First-principles data

Calculations on magnesium cadmium zinc oxide (Mg2CdZnO4) (P3m1, #156) with PBEsol (remark: without LO-TO splitting) yield a highest phonon wavenumber at q = 0 (without LO–TO splitting) of 615 cm^-1. Calculations on titanium molybdenum cobalt silicide (TiMoCo2Si2) (P21/m, #11) with PET-OMat-S (machine-learned potential) (remark: without LO-TO splitting) yield a highest phonon wavenumber at q = 0 (without LO–TO splitting) of 435 cm^-1. With MACE-MPA-0 (machine-learned potential), we obtain for B2 Ge2 Mg1 (Pnnm, #58) (remark: without LO-TO splitting) a highest phonon wavenumber at q = 0 (without LO–TO splitting) of 604 cm^-1. In the lab, GaSe0.5S0.5 (alloy, layered hexagonal, P63/mmc) shows a highest zone-centre phonon of 340 cm⁻¹ (Raman spectroscopy). Calculations on ordered GaSe0.5S0.5 (R3m, #160) with PBE+D3(BJ) (remark: without LO-TO splitting) yield a highest phonon wavenumber at q = 0 (without LO–TO splitting) of 331 cm^-1. Calculations on α-lithium nitride (ε_biax = +0.5% in the (0001) plane) with PBEsol (remark: without LO-TO splitting) yield a highest phonon wavenumber at q = 0 (without LO–TO splitting) of 690 cm^-1. Calculations on lead tin ruthenium oxide (Pb2SnRuO6) (P4/mmm, #123) with SevenNet-0 (machine-learned potential) (remark: without LO-TO splitting) yield a highest phonon wavenumber at q = 0 (without LO–TO splitting) of 721 cm^-1. Calculations on dhcp aluminum (P63/mmc, #194) (ε_biax = +2% in the (0001) plane) with CHGNet 0.3.0 (machine-learned potential) (remark: without LO-TO splitting) yield a highest phonon wavenumber at q = 0 (without LO–TO splitting) of 193 cm^-1. With PBE+D3(BJ), we obtain for ordered InTe0.5Se0.5 (R3m, #160) (remark: without LO-TO splitting) a highest phonon wavenumber at q = 0 (without LO–TO splitting) of 210 cm^-1.